Ru2GeSi (space group Fm-3m, cubic) | DFT (r2SCAN) | length of lattice vector a: 5.930 angstrom | theoretical density: 9.646 g/cm^3 | avg. NN distance r_NN: 2.568 angstrom
MgB2S4 (space group I4/m, tetragonal) | DFT (r2SCAN) | length of lattice vector a: 6.862 angstrom | c: 5.193 angstrom | theoretical density: 2.365 g/cm^3 | avg. NN distance r_NN: 2.021 angstrom | avg. distance from S to its 2 NNs: 1.932 angstrom
SrLaAuSTe2 (space group Cmcm, orthorhombic), biaxially strained by -0.8% in the (001) plane | DFT (r2SCAN) | length of lattice vector a: 4.380 angstrom | cell length b: 14.54 angstrom | c: 10.97 angstrom | theoretical density: 6.756 g/cm^3 | avg. NN distance r_NN: 2.799 angstrom | smallest first-neighbour distance of gold: 2.627 angstrom
Sc3AlN4 (space group C2/m) | DFT (r2SCAN) | length of lattice vector a: 10.31 angstrom | cell length b: 3.113 angstrom | c: 5.414 angstrom | theoretical density: 4.223 g/cm^3 | avg. NN distance r_NN: 2.166 angstrom | lattice angle β of the conventional cell: 99.63 deg
LiZnN (space group F-43m), +0.5% uniaxial strain along [111] | DFT (PBEsol) | length of lattice vector a: 4.863 angstrom | theoretical density: 4.985 g/cm^3 | avg. NN distance r_NN: 2.103 angstrom | smallest first-neighbour distance of zinc: 2.103 angstrom | longest Zn–X distance (X = first-shell neighbor): 2.113 angstrom | average transverse strain: -0.123 %; vs lab value: unstrained LiZnN (antifluorite type, F-43m): density 4.61 g/cm³; unstrained LiZnN (fluorite type, F-43m): a = 4.877 Å
NiAs-type magnesium selenide (space group P6_3/mmc, hexagonal), biaxially strained by -1.5% in the (0001) plane | DFT (r2SCAN) | length of lattice vector a: 3.783 angstrom | c: 6.440 angstrom | theoretical density: 4.296 g/cm^3 | avg. NN distance r_NN: 2.714 angstrom | smallest first-neighbour distance of magnesium: 2.714 angstrom | longest Mg–X distance (X = first-shell neighbor): 2.714 angstrom; vs lab value: unstrained MgSe (phase not stated): density 4.21 g/cm³
intermetallic HfZrTi4 (space group Immm, orthorhombic) | DFT (r2SCAN) | length of lattice vector a: 4.707 angstrom | cell length b: 5.981 angstrom | c: 8.146 angstrom | theoretical density: 6.678 g/cm^3 | avg. NN distance r_NN: 2.807 angstrom | avg. distance from Zr to its 14 NNs: 3.086 angstrom
barium zinc oxide (BaZnO2) (space group P3_121, trigonal), uniaxial strain ε = -2% along [1-100] | hybrid DFT (HSE06) | length of lattice vector a: 5.810 angstrom | c: 6.769 angstrom | theoretical density: 5.828 g/cm^3 | avg. NN distance r_NN: 2.101 angstrom | smallest first-neighbour distance of zinc: 1.923 angstrom | longest Zn–X distance (X = first-shell neighbor): 2.039 angstrom; vs lab value: unstrained BaZnO2 (P3121): a = 5.886, c = 6.734 Å (diffraction)
intermetallic HfIn2 (space group P4/mmm, tetragonal) | DFT (r2SCAN) | length of lattice vector a: 3.110 angstrom | c: 7.282 angstrom | theoretical density: 9.622 g/cm^3 | avg. NN distance r_NN: 2.949 angstrom | avg. distance from Hf to its 12 NNs: 3.114 angstrom
Nb3B4 (space group Immm), -0.8% biaxial strain in the (100) plane | DFT (r2SCAN) | length of lattice vector a: 3.158 angstrom | cell length b: 3.277 angstrom | c: 13.98 angstrom | theoretical density: 7.392 g/cm^3 | avg. NN distance r_NN: 2.062 angstrom | smallest first-neighbour distance of niobium: 2.355 angstrom; vs lab value: Nb3B4 (Immm): a = 3.137, b = 3.305, c = 14.82 Å (diffraction, on the paper's own axes); unstrained Nb3B4 (Immm): density 7.3 g/cm³
calcium indium antimonide (CaIn2Sb) (space group C2/m, monoclinic) | DFT (r2SCAN) (remark: doubtful: the k-mesh, or the interpolation on it, may be too coarse) | length of lattice vector a: 6.458 angstrom | cell length b: 6.518 angstrom | c: 5.132 angstrom
Mg2Si2P3As (space group C2, monoclinic) | DFT (r2SCAN) | length of lattice vector a: 11.76 angstrom | cell length b: 5.743 angstrom | c: 5.781 angstrom | theoretical density: 2.646 g/cm^3 | avg. NN distance r_NN: 2.334 angstrom | lattice angle β of the conventional cell: 118.8 deg
LaRu2SiAs (space group I4mm), -0.5% biaxial strain in the (001) plane | DFT (r2SCAN) | length of lattice vector a: 4.200 angstrom | c: 10.26 angstrom | theoretical density: 8.147 g/cm^3 | avg. NN distance r_NN: 2.556 angstrom | smallest first-neighbour distance of silicon: 2.361 angstrom | longest Si–X distance (X = first-shell neighbor): 2.361 angstrom
SnGeSi (space group P3m1, trigonal), biaxially strained by -2% in the (0001) plane | DFT (r2SCAN) | length of lattice vector a: 4.090 angstrom | c: 10.32 angstrom | theoretical density: 4.876 g/cm^3 | avg. NN distance r_NN: 2.473 angstrom | smallest first-neighbour distance of silicon: 2.344 angstrom | longest Si–X distance (X = first-shell neighbor): 2.544 angstrom
Pb2CdS2Se (space group P1) | DFT (r2SCAN) | length of lattice vector a: 4.258 angstrom | cell length b: 4.413 angstrom | c: 9.111 angstrom | theoretical density: 6.872 g/cm^3 | avg. NN distance r_NN: 2.672 angstrom | avg. distance from Cd to its 4 NNs: 2.635 angstrom
LaCuSnS3 (space group P21/m), +2% biaxial strain in the (001) plane | DFT (PBEsol) | length of lattice vector a: 4.116 angstrom | cell length b: 10.99 angstrom | c: 6.468 angstrom | theoretical density: 4.989 g/cm^3 | avg. NN distance r_NN: 2.464 angstrom | smallest first-neighbour distance of copper: 2.307 angstrom
intermetallic Zr2PdNi3Al2 (space group P3m1, trigonal) | DFT (r2SCAN) | length of lattice vector a: 4.123 angstrom | c: 8.232 angstrom | theoretical density: 7.111 g/cm^3 | avg. NN distance r_NN: 2.516 angstrom
bct elemental silicon (space group I4/mmm, tetragonal) | DFT (r2SCAN) | length of lattice vector a: 6.649 angstrom | c: 3.841 angstrom | theoretical density: 2.197 g/cm^3 | avg. NN distance r_NN: 2.342 angstrom; vs lab value: Si (phase not stated): density 2.33 g/cm³ (p+ diffused layer)
Cs4Pt2S2TeSe (space group Cm, monoclinic) | DFT (PBEsol) | length of lattice vector a: 8.577 angstrom | cell length b: 10.63 angstrom | c: 7.593 angstrom | theoretical density: 6.389 g/cm^3 | avg. NN distance r_NN: 2.854 angstrom | lattice angle β of the conventional cell: 116.5 deg
Mg2PtPd (space group Cmmm) | DFT (r2SCAN) | length of lattice vector a: 6.043 angstrom | cell length b: 6.843 angstrom | c: 3.003 angstrom | theoretical density: 9.362 g/cm^3 | avg. NN distance r_NN: 2.732 angstrom
copper silver chloride (Cu3AgCl4) (space group I-42m, tetragonal), biaxially strained by +1.6% in the (001) plane | hybrid DFT (HSE06) | length of lattice vector a: 5.702 angstrom | c: 10.81 angstrom | theoretical density: 4.160 g/cm^3 | avg. NN distance r_NN: 2.396 angstrom | smallest first-neighbour distance of copper: 2.361 angstrom | longest Cu–X distance (X = first-shell neighbor): 2.378 angstrom
calcium cobalt oxide (CaCo2O6) (space group P-31m, trigonal) | DFT (r2SCAN) | length of lattice vector a: 4.807 angstrom | c: 5.030 angstrom | theoretical density: 4.189 g/cm^3 | avg. NN distance r_NN: 1.878 angstrom | smallest first-neighbour distance of cobalt: 1.819 angstrom | longest Co–X distance (X = first-shell neighbor): 1.819 angstrom
lanthanum cobalt germanide (LaCo2Ge2) (space group I4/mmm, tetragonal) | DFT (r2SCAN) | length of lattice vector a: 4.026 angstrom | c: 10.49 angstrom | theoretical density: 7.854 g/cm^3 | avg. NN distance r_NN: 2.506 angstrom; vs lab value: a = 4.11, c = 10.26 Å (powder X-ray diffraction)
InAl3P2As2 (space group Amm2, orthorhombic) | DFT (r2SCAN) | length of lattice vector a: 4.008 angstrom | cell length b: 8.045 angstrom | c: 11.36 angstrom | theoretical density: 3.697 g/cm^3 | avg. NN distance r_NN: 2.428 angstrom | smallest first-neighbour distance of phosphorus: 2.396 angstrom
τ-manganese aluminum (space group P4/mmm, tetragonal), biaxially strained by -2.4% in the (110) plane | DFT (r2SCAN) | length of lattice vector a: 2.708 angstrom | c: 3.565 angstrom | theoretical density: 5.209 g/cm^3 | avg. NN distance r_NN: 2.586 angstrom | smallest first-neighbour distance of aluminum: 2.586 angstrom | longest Al–X distance (X = first-shell neighbor): 2.708 angstrom; vs lab value: unstrained MnAl (P4/mmm): a = 2.773, c = 3.608 Å (powder, synchrotron X-ray diffraction); unstrained MnAl (τ (L1_0), P4/mmm): density 5.2 g/cm³
intermetallic Ti3WAl2 (space group P4/mmm, tetragonal) | DFT (r2SCAN) | length of lattice vector a: 3.235 angstrom | c: 9.232 angstrom | theoretical density: 6.556 g/cm^3 | avg. NN distance r_NN: 2.742 angstrom
silver zinc lead sulfide (Ag2ZnPbS4) (space group I-4, tetragonal), biaxially strained by -1.5% in the (001) plane | DFT (r2SCAN) | length of lattice vector a: 5.751 angstrom | c: 11.39 angstrom | theoretical density: 5.438 g/cm^3 | avg. NN distance r_NN: 2.409 angstrom | smallest first-neighbour distance of silver: 2.532 angstrom | longest Ag–X distance (X = first-shell neighbor): 2.533 angstrom
alpha-Ti3C2Si | DFT (r2SCAN) | length of lattice vector a: 3.067 angstrom | c: 17.68 angstrom | theoretical density: 4.511 g/cm^3 | avg. NN distance r_NN: 2.206 angstrom; vs lab value: a = 3.066 Å (powder, X-ray diffraction), density 4.53 g/cm³ (theoretical (full) density)
La2Y2PSbBi2 (space group P2/m) | DFT (r2SCAN) | length of lattice vector a: 7.763 angstrom | cell length b: 4.438 angstrom | c: 7.784 angstrom | theoretical density: 6.753 g/cm^3 | avg. NN distance r_NN: 3.105 angstrom | lattice angle β of the conventional cell: 109.7 deg
silver indium gallium selenide (Ag2InGaSe4) (space group I-4, tetragonal) | hybrid DFT (HSE06) | length of lattice vector a: 6.094 angstrom | c: 11.49 angstrom | theoretical density: 5.571 g/cm^3 | avg. NN distance r_NN: 2.510 angstrom
Ta2TiSi2C5 (space group P3m1, trigonal), biaxially strained by -3% in the (11-20) plane | DFT (r2SCAN) | length of lattice vector a: 3.189 angstrom | c: 13.21 angstrom | theoretical density: 7.301 g/cm^3 | avg. NN distance r_NN: 1.943 angstrom | smallest first-neighbour distance of titanium: 1.956 angstrom | longest Ti–X distance (X = first-shell neighbor): 2.058 angstrom
gallium aluminum nitride (GaAl2N3) (space group P4/nmm, tetragonal) | DFT (r2SCAN) | length of lattice vector a: 2.898 angstrom | c: 12.34 angstrom | theoretical density: 5.312 g/cm^3 | avg. NN distance r_NN: 2.014 angstrom | smallest first-neighbour distance of aluminum: 1.993 angstrom | longest Al–X distance (X = first-shell neighbor): 2.067 angstrom